r²SCAN run on LiGa2Al2 in I4/mmm finished: α_sol (flat surface) = 20 %, −Re(ε)/Im(ε) at a wavelength of 250 nm = 4.55, reflectivity R(λ = 250 nm) = 88 %, luminous transmittance in daylight (10 nm film) = 10 %, absolute reflectance anisotropy between polarizations at 250 nm = 3 points
GGA-PBEsol run on Mo2TcH in P-3m1 finished: ΔH_f = 0.08 eV atom⁻¹
r²SCAN run on Ba8CaO18Te3 in P-3 finished: density = 6.11 g/cm3, formation energy with respect to competing phases = 28 meV/atom, atomization energy per atom = 5.06 eV atom⁻¹
r2SCAN+rVV10 run on AgO2Ra in P4/mmm finished: density = 8.65 g/cm3, formation energy with respect to competing phases = -13 meV/atom, atomization energy per atom = 4.20 eV atom⁻¹, density of states at the Fermi level = 0.15 per eV per atom
r2SCAN+rVV10, from the optical spectrum run on SrHgCl in P4/nmm finished: plasma frequency ω_p of the free electrons = 3.97 eV
r²SCAN run on Ti2AlN in P63/mmc finished: density = 4.35 g/cm3, formation energy with respect to competing phases = -41 meV/atom, atomization energy per atom = 5.73 eV atom⁻¹, density of states at the Fermi level = 0.46 per eV per atom [expt.: density 4.31 g/cm³ (ceramic)]
derived from a calculation of effective masses (r2SCAN on HSE06+D3's structure, without spin-orbit coupling) run on HgI5La in C2/m finished: r2SCAN electron effective mass along the lightest in-plane direction = 0.77 m_e, r2SCAN electron m* along the heaviest in-plane direction divided by that along the lightest in-plane direction = 9.8
r2SCAN+rVV10 run on CuKMnSe2 in I-4m2 finished: density = 4.71 g/cm3, formation energy with respect to competing phases = -20 meV/atom, atomization energy per atom = 3.73 eV atom⁻¹
HSE run on BiCsS2 in R-3m finished: theoretical E_g^dir = 2.37 eV, theoretical fundamental gap including spin–orbit effects = 1.41 eV [expt.: BiCsS2 (β, CsSbS2 type, P21/c): band gap 1.43 eV]
HSE run on potassium nitrite in P21/c finished: theoretical E_g^dir = 4.56 eV
r2SCAN+rVV10 run on KPb3SbTe5 in R3m finished: density = 6.75 g/cm3, formation energy with respect to competing phases = 3 meV/atom, atomization energy per atom = 3.09 eV atom⁻¹
r²SCAN run on Al3Ir4Mg in I4/mmm finished: mean atomic volume = 13.6 Å^3/atom
a learned potential, which relaxed it where DFT didn't run on SbSc3 in Pm-3n finished: V (MLIP-relaxed) = 22.30 Å^3/atom, MLIP formation energy of the MLIP-relaxed structure = -0.507 eV atom⁻¹, energy relative to competing phases after MLIP-only relaxation = 135 meV/atom
r²SCAN run on CaThTcH6 in F-43m finished: mean atomic volume = 10.8 Å^3/atom
rev-vdW-DF2 run on cuprous iodide-IV finished: mean atomic volume = 26.5 Å^3/atom [expt.: CuI (F-43m): volume 29.08 Å³/atom (diffraction)]
r²SCAN run on B2CCaPd2 in I4/mmm finished: mean atomic volume = 12.8 Å^3/atom